First-principles data

Compound  Symmetry  System  lab value  Method  Remark  Result
RuDySi₃  I4mm  -  -  HSE06  -  spin polarisation near the Fermi level -4.19 %; largest spin moment on one atom 5.034 μB
CrTiNa₂Te₄  P2/m  -  -  optB88-vdW  -  spin polarisation near the Fermi level 98.52 %; largest spin moment on one atom 3.280 μB
AuPtCoMn  Pmmm  -  -  PBEsol  not the ground state; doubtful: the run may have ended in a false, metastable or unconverged electronic or spin state  spin polarisation near the Fermi level -53.18 %
Au₃Ag₅V₂  Amm2  -  -  r2SCAN  -  spin polarisation near the Fermi level 16.64 %
Co₂Si  Fm3̄m  -  -  WC  doubtful  spin polarisation near the Fermi level -15.08 %; largest spin moment on one atom 0.168 μB
Fe3Ge  Pm-3n  -  Fe3Ge (Pm-3m): ordered moment = 2.2 μB (for Fe, by magnetisation measurements)  PBEsol  -  spin polarisation near the Fermi level -8.97 %; largest spin moment on one atom 2.289 μB
AlFeMn₂  P4/mmm  -  -  PBEsol  -  spin polarisation near the Fermi level 9.42 %; highest zone-centre vibration of the computed cell 434.3 cm⁻¹; largest spin moment on one atom 1.816 μB
Ba2CrTeO6  Fm-3m  -  -  r2SCAN  doubtful: two programs disagree under PBEsol  spin polarisation near the Fermi level -15.77 %
In₂TiY₂  Immm  -  -  PBEsol  -  spin polarisation near the Fermi level 10.60 %; shear modulus (Hill average) 33.52 GPa; Young's modulus (Hill average) 86.71 GPa; Drude plasma energy (mean over directions) 2.123 eV; resistivity times mean free path, ρλ (mean over directions) 28.60 10⁻¹⁶ Ω m²; Poisson's ratio (Hill average) 0.293
V₂Ba₂Se₂OF₂  I4/mmm  +1.5% uniaxial strain along [100]  -  PBEsol  not the ground state  spin polarisation near the Fermi level 20.70 %
InCd₂Co₄Mn  Pmmm  on the lattice of MnCo4Al2In  -  PBEsol  doubtful  spin polarisation near the Fermi level -7.56 %
ReNb₂ZrS₈  P3m1  -1.6% biaxial strain in the (0001) plane  -  vdW-DF  doubtful: a missing or small moment may come from starting with too little spin, or none  spin polarisation near the Fermi level 1.38 %; largest spin moment on one atom 0.151 μB
CuCaF₆  R3̄  -  -  WC  -  spin polarisation near the Fermi level 99.92 %; largest spin moment on one atom 0.467 μB
Ni₄W  R3̄m  -  Ni4W (alloy, Fm-3m): Young's modulus = 253 GPa (film, nanoindentation)  PBEsol  -  spin polarisation near the Fermi level -53.51 %; shear modulus (Hill average) 43.25 GPa; Young's modulus (Hill average) 122.1 GPa; elastic constant C11 311.5 GPa; elastic constant C12 254.5 GPa; elastic constant C13 132.6 GPa
Eu2Fe4AsP3  Amm2  -  -  PBEsol  -  spin polarisation near the Fermi level 49.15 %; shear modulus (Hill average) 83.29 GPa; Young's modulus (Hill average) 198.4 GPa; largest spin moment on one atom 6.658 μB; Poisson's ratio (Hill average) 0.191; longitudinal speed of sound in a polycrystal 5.275 km/s
NiPdAg₃  P2/m  -  -  HSE06  doubtful  spin polarisation near the Fermi level -9.41 %